- fcc Ir (space group Fm-3m): SCAN volume 13.6 Å³/atom; vs experiment: volume = 14.15 Å³/atom (diffraction)
- As3Se2S (space group P-3m1, no. 164), pressurized to 10 GPa: PBEsol volume 17.8 Å³/atom
- ordered Ta0.5Nb0.5C (space group P4/mmm, no. 123): PBEsol volume 11.0 Å³/atom
- Cu5Ni (space group P4/mmm, no. 123), uniaxial strain ∥ [100]: +0.5%: PBE volume 11.7 Å³/atom